compound & symmetry & case & method & remark & volume [Å³/atom] & lab value \\
\hline
ordered TaAs$_{0.5}$P$_{0.5}$ & Imm2 & - & rSCAN & - & 16.5 & - \\
ordered KBr$_{0.25}$Cl$_{0.25}$I$_{0.5}$ & Cm & SL with (m, n) = (1, 1) & LDA & - & 34.4 & - \\
A-type Sc$_{2}$O$_{3}$ & - & - & PET-MAD-S 1.6 (machine-learned potential) & - & 11.0 & Sc2O3 (Ia-3): volume = 11.80 Å³/atom (diffraction) \\
ordered Cd$_{0.5}$Zn$_{0.5}$O & P4/mmm & - & LDA & - & 11.2 & - \\
CoIrPt & P3m1 & - & SevenNet-l3i5 (machine-learned potential) & not the ground state & 14.0 & - \\
ordered MgS$_{0.5}$Te$_{0.5}$ & R3m & - & PBEsol & - & 27.5 & - \\
Cu$_{3}$Pt$_{2}$Co & P3m1 & - & EAM (force field) & - & 12.4 & - \\
ordered Hf$_{0.5}$Ti$_{0.5}$Si & Cmmm & - & vdW-DF2 & doubtful: it relaxed to a cell whose proportions differ from the given one's by over 8% & 17.6 & - \\
hexagonal close-packed Pt & - & - & CHGNet 0.3.0 (machine-learned potential) & - & 15.7 & Pt (Fm-3m): volume = 15.09 Å³/atom (diffraction) \\
Ni4Si3Ge & Pm & - & PBE & - & 12.6 & - \\
Cu2Co2N & P4/mmm & - & PBE & - & 11.0 & - \\
Ga$_{2}$InScO$_{6}$ & P$\bar{6}$m2 & SL with (m, n) = (2, 2) & WC & - & 11.5 & - \\